Computed values

B1 YS
functional: GGA-PBE
bulk elastic modulus: 95 GPa
expt.: bulk modulus = 93 GPa (powder, high-pressure energy-dispersive XRD)

SnPb$_{5}$Se$_{6}$ (P2/m)
functional: GFN1-xTB (tight binding)
average volume per atom: 25.3 Å³ per atom

γ-WO$_{3}$
functional: revTPSS
remark: doubtful: the cell's symmetry or starting geometry may have kept it from a lower structure
hole effective mass (harmonic mean over directions): 1.617 m₀

As8Te9 (R-3m), -1.5% biaxial strain in the (0001) plane
functional: PBE+D3(BJ)
average volume per atom: 25.8 Å³ per atom

TaNb$_{2}$TiC$_{4}$ (P2/m), +1.6% biaxial strain in the (010) plane, other dimensions held
functional: r2SCAN meta-GGA
theoretical band gap: 0.00 eV

PbSnS2 (Pmc21)
functional: rSCAN
theoretical band gap: 1.04 eV
expt.: PbSnS2 (Pnma): optical gap = 1.05 eV

ordered YIn$_{0.5}$Ga$_{0.5}$O$_{3}$ (P-6m2)
functional: GGA-PBE
average volume per atom: 13.6 Å³ per atom

ordered Ge$_{0.1}$Si$_{0.9}$ (Imm2)
functional: Tersoff (force field)
remark: without LO-TO splitting
highest phonon wavenumber at q = 0 (without LO–TO splitting): 532 cm-1